Simulation summary

tetragonal ILuO (P4/nmm, tetragonal) by r2SCAN => formation energy from the elements -2.90 eV per atom
hexagonal Cu3Ti2Zr2 (P6/mmm, hexagonal) by PBE => formation energy from the elements -0.13 eV per atom
orthorhombic BiClS (Pnma, orthorhombic) by r2SCAN+rVV10 => formation energy from the elements -0.82 eV per atom [lab value: formation enthalpy -208 kJ/mol (give or take 0.023, at 298 K, from decomposition pressures)]
rhombohedral AgAu7CoCu2O2 (R3m, rhombohedral) by r2SCAN+rVV10 => formation energy from the elements -0.34 eV per atom
half-Heusler LiAlSn (F-43m) by r2SCAN => formation energy from the elements -0.23 eV per atom
BaCu2S2 (I4/mmm) by r2SCAN+rVV10 => formation energy from the elements -1.14 eV per atom
rhombohedral CaFNSr (R3m, rhombohedral) by r2SCAN+rVV10 => formation energy from the elements -2.20 eV per atom
monoclinic CsO4TlW (C2/c, monoclinic) by r2SCAN => formation energy from the elements -2.06 eV per atom
orthorhombic PRa2 (Pnma, orthorhombic) by r2SCAN => formation energy from the elements -0.86 eV per atom
orthorhombic BrIZr (Pnma, orthorhombic) by vdW-DF3-opt2 => formation energy from the elements -1.14 eV per atom
cristobalite-like GeSe2 (I-42d, tetragonal) by r2SCAN+rVV10 => formation energy from the elements -0.30 eV per atom [lab value: GeSe2 (phase not stated): formation enthalpy -93.2 kJ/mol (298.15 K)]
rhombohedral AlCa2NbO6 (R-3, rhombohedral) by PBEsol => formation energy from the elements -3.08 eV per atom
trigonal I8LiNb3 (P3m1, trigonal) by r2SCAN+D4 => formation energy from the elements -0.73 eV per atom
monoclinic Br2CdCl4 (P2/m, monoclinic) by PBE => formation energy from the elements -0.48 eV per atom
tetragonal La2S4Y (I-42d, tetragonal) by r2SCAN => formation energy from the elements -2.39 eV per atom
K3Pd2AuH7 (Pmmm) by r2SCAN+rVV10 => formation energy from the elements -0.24 eV per atom
trigonal CaMgMo2O8 (P-3m1, trigonal) by r2SCAN => formation energy from the elements -2.56 eV per atom
cubic LiSc (Pm-3m, cubic) by r2SCAN+rVV10 => formation energy from the elements 0.25 eV per atom
orthorhombic AgC4N3 (Cmcm, orthorhombic) by r2SCAN => formation energy from the elements 0.50 eV per atom
La3MnBi5 (P63/mcm) by r2SCAN+rVV10 => formation energy from the elements -0.85 eV per atom
cubic Co3Si7 (Im-3m, cubic), ISPIN = 1 by r2SCAN => formation energy from the elements -0.24 eV per atom
SrHf4(PO4)6 (R-3) by r2SCAN => formation energy from the elements -3.06 eV per atom
Nb2Zn5Ga (I4/mmm) by r2SCAN => formation energy from the elements -0.28 eV per atom
trigonal GaN2NaZn (P3m1, trigonal) by r2SCAN => formation energy from the elements -0.30 eV per atom
monoclinic Co2H9Rb3 (C2/m, monoclinic) by r2SCAN => formation energy from the elements -0.13 eV per atom
LuTe (P-6m2) by r2SCAN+rVV10 => formation energy from the elements -1.32 eV per atom
1T-HfTe2 (P-3m1) by r2SCAN+D4 => formation energy from the elements -0.99 eV per atom
triclinic CCl2NSSc (P-1, triclinic) by r2SCAN+D4 => formation energy from the elements -1.29 eV per atom
trigonal In7N5 (P3m1, trigonal) by r2SCAN+rVV10 => formation energy from the elements -0.08 eV per atom
hexagonal KTaTe2 (P6_3/mmc, hexagonal) by HSE06+D3 => formation energy from the elements -0.71 eV per atom
Y2BeN2S (R-3m) by r2SCAN => formation energy from the elements -1.84 eV per atom
LiMgCdIn (I-4m2) by r2SCAN => formation energy from the elements -0.21 eV per atom